First-principles data

GeTiO3 (Pm-3m, no. 221) by DFT-PBEsol => calculated VBM–CBM gap 2.01 eV
Bi2SeS2, 2D slab by MS2 => calculated VBM–CBM gap 1.44 eV
manganese(II) selenide (R-3m, no. 166) by PBE0 => calculated VBM–CBM gap 3.21 eV; vs measured: MnSe (NaCl type, Fm-3m): band gap 2.5 eV
carbon (Cmcm, no. 63) by DFT-r2SCAN => calculated VBM–CBM gap 3.07 eV; vs measured: C (diamond II, Fd-3m): band gap 5.47 eV
HfGe2SiO8 (C2/m, no. 12) by HSE06@PBE => calculated VBM–CBM gap 4.24 eV
Y2TaAsO8 (Cm, no. 8), lattice fixed to that of Y2TaPO8 by HSEsol => calculated VBM–CBM gap 4.54 eV
SnGeO4 (P321, no. 150) by WC => calculated VBM–CBM gap 2.32 eV
MgZn2O3 (Imm2, no. 44) by HSE06@PBE => calculated VBM–CBM gap 3.14 eV; vs measured: MgZn2O3 (alloy, P63mc): band gap 3.99 eV (film, optical transmission)
Ga3P2Sb (I-4m2, no. 119) by HSE06@PBE => calculated VBM–CBM gap 1.23 eV; vs measured: Ga3P2Sb (alloy, F-43m): band gap 1.7 eV (film, spectroscopic ellipsometry)
zinc-blende GaAs (F-43m) by PBE0 => calculated VBM–CBM gap 1.46 eV; vs measured: band gap 1.35 eV (direct)
TiSn2S3Se3 (P3m1, no. 156) by DFT (LDA) (remark: doubtful: the gap is so narrow that the bands may be crossed or inverted) => calculated VBM–CBM gap 0.13 eV
NbNO (I41md, no. 109), uniaxially strained by +1% along [110] by HSE06@PBE => calculated VBM–CBM gap 2.45 eV; vs measured: NbNO (P21/c): band gap 2.1 eV (film)
Ca2ZrSnO6 (I4/m, no. 87) by mBJ => calculated VBM–CBM gap 5.25 eV
Sn2CdSe3 (P-3m1, no. 164) by DFT-r2SCAN (remark: doubtful: the gap is so narrow that the bands may be crossed or inverted) => calculated VBM–CBM gap 0.13 eV
AlB2N3 (Cm, no. 8), uniaxially strained by -1% along [001] by HSE06@PBE => calculated VBM–CBM gap 4.07 eV
Ba2ZnTeO6 (Fm-3m, no. 225) by DFT-PBEsol => calculated VBM–CBM gap 0.67 eV; vs measured: Ba2ZnTeO6 (12-layer polytype, R-3m): band gap 3.52 eV (powder, UV-visible absorption)
ZrSeTe, 2D slab by HSE03 => calculated VBM–CBM gap 0.00 eV
Li6NBr3 (I4/m), started as Cm by DFT (LDA) => calculated VBM–CBM gap 2.40 eV
L12 trinickel silicide, under biaxial strain of +3.6% in the (111) plane, other dimensions fixed by DFT-PBE => calculated VBM–CBM gap 0.00 eV; vs measured: unstrained Ni3Si (Pm-3m): band gap 0 eV (metallic, no gap)
InGa3Se4 (Cm, no. 8), under biaxial strain of +1.6% in the (100) plane, other dimensions fixed by HSE06@PBE => calculated VBM–CBM gap 1.09 eV
SnZnSSe, 2D slab by DFT-HSE06 => calculated VBM–CBM gap 0.68 eV
PaOBr3 (C2/m) by DFT-HSE06 => calculated VBM–CBM gap 3.15 eV
Mg2CdZnS4 (P3m1, no. 156), lattice fixed to that of Mg2CdZnSe4 by PW91 => calculated VBM–CBM gap 1.59 eV
Mg3ZnTe4 (Cmmm), +3% uniaxial strain along [001], other dimensions held by DFT-r2SCAN (remark: doubtful) => calculated VBM–CBM gap 0.59 eV
calcite (calcium carbonate), pressure: 6 GPa by RPBE => calculated VBM–CBM gap 5.01 eV
Pb2SnTiO6 (Fm-3m, no. 225), pressure: 3 GPa by DFT-r2SCAN => calculated VBM–CBM gap 3.15 eV
Pb2Si2S4TeSe3, 2D slab by DFT-PBE => calculated VBM–CBM gap 0.55 eV
HgZnBr4, 2D slab by HSE06@PBE => calculated VBM–CBM gap 3.20 eV
tin monocarbide (P63mc, no. 186), under uniaxial strain of +3% in the [1-100] direction, other dimensions fixed by DFT-PBEsol => calculated VBM–CBM gap 0.66 eV
HfZr5N6 (P-6m2, no. 187) by PW91 => calculated VBM–CBM gap 0.00 eV
Sc2InGaO6 (R3, no. 146), uniaxially strained by -1.2% along [11-20] by DFT (LDA) => calculated VBM–CBM gap 3.24 eV
B2 IrAl (Pm-3m) by PW91 => calculated VBM–CBM gap 0.00 eV